First-principles data

Neutral V_Pt in YPt2Zn (#123) (relative to the pure elements, supercell of 32 atoms) was studied in OFR2 (remark: doubtful: it includes the strain energy of another functional's geometry), where its defect formation enthalpy ΔHf equals 1.7 eV.

Within MS1, the (010) surface of Ga2AlB2P5 (Cm) (7.1 Å film) (remark: doubtful: it includes the strain energy of another functional's geometry) is found to have a specific surface energy of 0.9 J/m^2.

Within HSE06 hybrid DFT, Sr_Pb (6-fold site) in tetragonal trilead tetraoxide (1-in-12 replacement) (remark: doubtful: the moment doesn't fit the electron count, so bands are partly filled on this k-mesh) is found to have a computed maximum gap around the Fermi energy of 1.624 eV, a computed E_LUMO − E_HOMO of 0.000 eV, a net magnetic moment of the simulation cell (spin only) of 0.763 μ_B and a maximum local spin moment of 0.050 μ_B. Experiment gives undoped Pb3O4 (red lead, P42/mbc) a band gap of 2.25 eV.

the Ga8Al3 (100) surface (#12) (thickness t = 12.8 Å) was studied in PBEsol+SOC, where its vacuum work function equals 4.3 eV.

Zr_W in NbWMo2 (#216) (1-in-8 replacement) was studied in r2SCAN meta-GGA, where its density of states within about 0.4 eV of the Fermi energy equals 0.525 states/eV per atom.

Within vdW-DF2, Sb_Ru in hexagonal perovskite NaBa3Ru2O9 (1-in-4 replacement) (remark: not the ground state; doubtful: it includes the strain energy of another functional's geometry) is found to have a ΔE_sub of -1.0 eV.

Within M06-SX, Ag_Zn (site 3 of 3) in Zn3Mo2O9 (#11) (1-in-6 replacement) is found to have a computed E_LUMO − E_HOMO of 2.877 eV, a net magnetic moment of the simulation cell (spin only) of 1 μ_B and a maximum local spin moment of 0.565 μ_B.

the lanthanum lutetium oxide (11-20) surface (#156) (thickness t = 3.7 Å) was studied in PET-OMat-S+D3(BJ) (machine-learned potential), where its specific surface energy equals 1.2 J/m^2.

Neutral Sc_Co in ScCo2 (#227) (cell size N_atoms = 24) was studied in PBEsol+DMFT, where its largest long-lived d-shell local moment in the paramagnetic state equals 0.342 μ_B and its maximum instantaneous local moment of a d shell equals 1.476 μ_B.

The (110) surface of La2AuGe (Fm-3m) (10.5 Å film) was studied in optPBE-vdW, where its vacuum work function equals 3.2 eV.

Within GGA-PBEsol, the La2Rh2Au (110) surface (#65) (thickness t = 11.4 Å) is found to have a specific surface energy of 1.2 J/m^2.

Ni_Co in Y4CoCu3 (#25) (1-in-4 replacement) was studied in HSEsol, where its density of states within about 0.4 eV of the Fermi energy equals 0.563 states/eV per atom.

wurtzite-stannite copper cadmium germanium sulfide was studied in HSE06 hybrid DFT, where its lattice parameter along the a axis equals 7.739 Å, its b lattice parameter equals 6.589 Å and its cell parameter along the c axis equals 6.322 Å. When Cu2CdGeS4 (Pmn21) is measured, a = 7.692, b = 6.555, c = 6.299 Å (diffraction, on the paper's own axes).

Within r2SCAN meta-GGA, MgIrZn2 (#139) is found to have a ΔEf of -0.3 eV/atom.

NaBe4As3 (#166) was studied in r2SCAN meta-GGA, where its lattice parameter along the a axis equals 3.779 Å and its cell parameter along the c axis equals 31.07 Å.

Cs2Rb2Ag2PAs (#6) was studied in MACE-MPA-0 (machine-learned potential), where its K0 equals 18 GPa.

Within HSE06 hybrid DFT, the (010) surface of CaAg2GeF8 (Cmmm) (7.6 Å film) is found to have a computed minimum vertical band gap of 4.142 eV.

Within GGA-PBEsol, Zr_Cr in AlB2-type chromium diboride (#191) (1-in-8 replacement) (remark: doubtful) is found to have a density of states within about 0.4 eV of the Fermi energy of 0.607 states/eV per atom, a spin polarization near the Fermi level of 32.21 %, a net magnetic moment of the simulation cell (spin only) of 6.003 μ_B and a maximum local spin moment of 1.154 μ_B.

the La3GaO (110) surface (#123) (thickness t = 5.3 Å) was studied in GGA-PBEsol, where its specific surface energy equals 0.8 J/m^2.

Al_Ni in KNi2Sb2P2 (#71) (with 25% aluminum) was studied in revTPSS, where its density of states within about 0.4 eV of the Fermi energy equals 0.357 states/eV per atom.

Within optPBE-vdW, the Zr6SiSb2 (10-10) surface (#189) (thickness t = 6.5 Å) is found to have a density of states within about 0.2 eV of the Fermi energy of 1.113 states/eV per atom.

Within HSE06 hybrid DFT, the YZn2Ge2 (001) surface (#63) (thickness t = 7.9 Å) is found to have a vacuum work function of 3.9 eV.

Within GGA-PBEsol, neutral Ag_Pd in beta-Mn-type Pd3Ag2S (relative to the pure elements, supercell of 24 atoms) is found to have a defect formation enthalpy ΔHf of 0.9 eV.

Cd substituting for Zn in MgYAu2Zn2 (P-3m1) (1 in 12) was studied in r2SCAN+SOC, where its density of states within about 0.4 eV of the Fermi energy equals 0.424 states/eV per atom.

Pt_Ca in calcium metastannate (#148) (1-in-6 replacement) was studied in HISS, where its computed maximum gap around the Fermi energy equals 3.501 eV, its computed E_LUMO − E_HOMO equals 3.501 eV, its net magnetic moment of the simulation cell (spin only) equals 2 μ_B and its maximum local spin moment equals 1.448 μ_B. When undoped CaSnO3 (R-3) is measured, the band gap is 4.4 eV (powder, optical absorption).

CsRbZn2P2 (#164) was studied in PET-OMAD-S (machine-learned potential), where its ΔEf equals -0.4 eV/atom.

A neutral F vacancy (5-fold site) in K2UF6 (P-62m) (27-atom cell) was studied in GGA-PBEsol, where its net magnetic moment of the simulation cell (spin only) equals 7 μ_B and its maximum local spin moment equals 1.906 μ_B.

Pt_Au in BaAuGe (#198) (with 12.5% platinum) was studied in r2SCAN meta-GGA, where its lattice parameter along the a axis equals 6.921 Å, its avg. dopant–NN distance (3 neighbors) equals 2.417 Å and its ΔV_atom/V_atom equals -0.780 %.

Within r2SCAN+rVV10, Bi_Te in ordered BeSe0.5Te0.5 (#122) (1-in-16 replacement) is found to have a net magnetic moment of the simulation cell (spin only) of 1 μ_B and a maximum local spin moment of 0.184 μ_B.

Within r2SCAN+SOC, Hf2TlC (#194) (remark: doubtful: it includes the strain energy of another functional's geometry) is found to have a ΔEf of -0.8 eV/atom.

Within DFT-LDA, the Ba3Ag4Sn2 (001) surface (#12) (thickness t = 9.3 Å) is found to have a computed bandgap energy of 0.0 eV.

Within r2SCAN meta-GGA, Cd substituting for In (next to 4 S) in In6Se3S5 (R3m) (1 in 12) is found to have a ΔE_sub of -0.8 eV.